{"formula": "BeAl2Te4", "sg": "I-4", "xc": "DFT (PBEsol)", "K0 [GPa]": 38}
{"formula": "LaPdSn2Si (lanthanum palladium tin silicide)", "sg": "I4mm", "xc": "PET-MAD-S 1.6 (machine-learned potential)", "c44 [GPa]": 32.40, "Hill-averaged Poisson ratio": 0.345, "vL (polycrystal) [km s⁻¹]": 3.909, "transverse sound velocity vt of the polycrystalline aggregate [km s⁻¹]": 1.901, "θD^el [K]": 224.4}
{"formula": "ordered In0.25Ga0.75P", "sg": "P3m1", "case": "biaxial ε∥ = -3.6%, (10-10) plane", "xc": "r²SCAN+D3(BJ)", "volume per atom [Å³/atom]": 20}
{"formula": "HgCdZn2Te4", "sg": "P-4m2", "xc": "r2SCAN meta-GGA", "volumetric mass density [g cm⁻³]": 6.223, "mean NN distance [Å]": 2.707, "lattice parameter a [Å]": 4.472, "unit-cell edge length c [Å]": 12.73, "Hg-site bond length averaged over the 4 nearest neighbours [Å]": 2.827}
{"formula": "Co4ZrTaSi4 (cobalt zirconium tantalum silicide)", "sg": "Cmmm", "xc": "PET-OMat-S (machine-learned potential)", "enthalpy of formation [eV per atom]": -0.6}
{"formula": "Li2ZnBr3Cl", "sg": "Cm", "xc": "r2SCAN meta-GGA", "electron effective mass m* [m0]": 0.39}
{"formula": "Cd4BeTe5 (cadmium beryllium telluride)", "sg": "R3m", "xc": "HSE06 hybrid DFT", "volume per atom [Å³/atom]": 33}
{"formula": "Sc2BiS4", "sg": "C2/m", "xc": "DFT (PBEsol)", "lowest ω_opt(Γ) (< 0 if imaginary) [cm^-1]": -49.19}
{"formula": "Hf3Te2 (hafnium telluride)", "sg": "I4/mmm", "case": "biaxial ε∥ = +1.5%, (001) plane", "xc": "r²SCAN+D3(BJ)", "volume per atom [Å³/atom]": 25}
{"formula": "Tl2ZnF4 (thallium zinc fluoride)", "sg": "I4/mmm", "case": "lattice parameters set to K2ZnF4 values", "xc": "B3PW91", "theoretical band-gap energy [eV]": 5.0}
{"formula": "Fe2CoGe (iron cobalt germanide)", "sg": "P4/mmm", "case": "(100) biaxial strain, ε∥ = +1%, ε⊥ = 0", "xc": "r²SCAN+rVV10", "total magnetic moment per atom [μB per atom]": 1.8, "measured": "unstrained Fe2CoGe (F-43m): saturation moment per atom 1.25 μB (polycrystal, 5 K, SQUID magnetometry at 5 T)"}
{"formula": "zinc silicon nitride", "sg": "R-3m", "xc": "PET-OMat-S+D3(BJ) (machine-learned potential)", "c44 [GPa]": 34.27, "Hill-averaged Poisson ratio": 0.337, "vL (polycrystal) [km s⁻¹]": 8.062, "transverse sound velocity vt of the polycrystalline aggregate [km s⁻¹]": 3.994, "θD^el [K]": 652.6}